Calculated properties

With DD-RSH-CAM+SOC, we obtain for Rb2CdF2Cl2 in I4/mmm (under an applied pressure of 6 GPa) a calculated Eg of 8.18 eV.
With r2SCAN+D4, we obtain for ZnCdO2 in P4/mmm (+2.4% uniaxial strain along [001]) a calculated Eg of 0.00 eV.
With DFT-PBEsol, we obtain for Fr2RbBiH6 in Fm-3m a calculated Eg of 1.58 eV.
Calculations on ordered In0.4Al0.6N in R3m with MGGAC yield a calculated Eg of 1.59 eV.
Calculations on TaMoSi in Ima2 with DFT-HSE06 yield a calculated Eg of 0.00 eV.
Calculations on Ca2La4Sn2PN in I4/mmm with WC yield a calculated Eg of 0.00 eV.
Calculations on GdInAl3 in I4mm with HSE03 (remark: not the ground state) yield a calculated Eg of 0.00 eV.
Calculations on SrO2 in Cmcm (-1% uniaxial strain along [100]) with r2SCAN+D4 yield a calculated Eg of 3.03 eV.
Calculations on LaRu2SiAs in I4mm ((001) in-plane biaxial strain of +1%, no out-of-plane cell relaxation) with DFT-PBEsol yield a calculated Eg of 0.00 eV.
With DFT-HSE06, we obtain for hexagonal close-packed ruthenium metal (uniaxial [11-20] strain of -3%) a calculated Eg of 0.00 eV. As measured, unstrained Ru (P63/mmc) has a band gap of 0 eV (a metal, no gap).
Calculations on Al4NAs3 in Amm2 (ε_biax = +1% in the (010) plane) with vdW-DF-cx yield a calculated Eg of 0.00 eV.
Calculations on Cd2PbHgSTe3 in Pm with DFT-HSE06 yield a calculated Eg of 0.87 eV.